Simulation summary

According to HSE, the (001) surface plane of ZrVSe4 (zirconium vanadium selenide) (space group No. 4) (13.1 Å thick film) has a workfunction of 5.01 eV. According to GGA-PBEsol, a Na atom occupying a vanadium lattice site (site 2 of 4) in SrV4O10 (strontium vanadium oxide) (space group No. 2) (1/8 substitution) has a calculated widest band gap in the vicinity of the Fermi level of 0.324 eV and a calculated electronic gap between occupied and empty levels of 0.000 eV. According to r²SCAN, a neutral Nb-on-Pt antisite defect in intermetallic Nb4Pt (space group No. 69) (periodic cell with 35 atoms) has a DOS near EF (about ±0.4 eV) of 0.958 states/eV per atom. At the HSE level, a (001) film of CsBH4 (about 14 Å thick (on the ordered crystal's own axes), with Cl for the outermost H) shows an ionization potential (IP) of 5.24 eV. According to SevenNet-l3i5 (machine-learned potential), neutral F in an interstitial position in BaOsBiO6 (barium osmium bismuth oxide) (space group No. 149) (relative to the pure elements, supercell of 27 atoms) has a defect formation enthalpy ΔHf of -2.17 eV. According to r²SCAN, a slab cut parallel to the (110) plane of intermetallic Y5RuCu4 (about 7 Å thick, with palladium in place of the outermost copper) has a DOS near EF (about ±0.2 eV) of 0.683 states/eV per atom. According to r²SCAN, Ti3AlC (titanium aluminum carbide) (space group No. 166) has a DOS near EF (about ±0.4 eV) of 0.650 states/eV per atom. At the HSE06@PBE level, LaSO(110) surface (space group No. 64) (10.7 Å thick film) shows a calculated bandgap of 2.89 eV. Measurements on LaSO (Cmce) find an optical gap of 2.56 eV (the onset of absorption within the sulphur pairs, at an unstated temperature, by diffuse reflectance, on a powder). At the r²SCAN level, an Al atom occupying a Mg lattice site (site 3 of 3) in Mg3Cd2Zn2O7 (magnesium cadmium zinc oxide) (space group No. 8) (1/9 substitution) shows an a-axis lattice constant of 10.95 Å, a unit-cell edge length b of 3.300 Å, a lattice constant c of 10.04 Å, a doped-site bond distance d_avg, averaged over the 4 nearest neighbours of 1.801 Å and a ΔV_atom/V_atom of -0.328 %. At the WC level, the (100) surface plane of Ru2Co2NiSi10 (ruthenium cobalt nickel silicide) (space group No. 12) (9.1 Å thick film) shows a DOS near EF (about ±0.2 eV) of 0.426 states/eV per atom. At the r²SCAN+rVV10 level, a Mo atom occupying a Sn lattice site in chalcopyrite zinc tin arsenide (space group No. 122) (1/8 substitution) shows a total spin moment ms of the cell of 2 μ_B and a maximum local spin moment of 1.432 μ_B. At the r²SCAN+rVV10 level, an Al atom occupying a Zn lattice site (12-fold site) in intermetallic Sc2Cu2Zn3 (space group No. 12) (1/12 substitution) shows a DOS near EF (about ±0.4 eV) of 0.561 states/eV per atom. According to GGA-PBEsol, intermetallic TiRh5Ga4 (space group No. 123) has a DOS near EF (about ±0.2 eV) of 0.443 states/eV per atom, an isotropic shear modulus μ (Hill approximation) of 79.93 GPa, a VRH-averaged elastic modulus E of 213.0 GPa, an elastic constant C11 of 329.7 GPa, an elastic constant C12 of 130.9 GPa and an elastic constant C13 of 175.1 GPa. According to HSE, intermetallic NiTi(010) surface (space group No. 62) (8.1 Å thick film) (remark: doubtful: it includes the strain energy of another functional's geometry) has a specific surface energy of 2.42 J/m². According to HSE, Pb2HgS2I2(010) surface (space group No. 12) (11.1 Å thick film) has a calculated minimum direct band gap of 3.038 eV. At the HSE level, the (001) surface of Cu4Al (space group P21/m) (12.7 Å film) (remark: doubtful: it includes the strain energy of another functional's geometry) shows a specific surface energy of 1.61 J/m².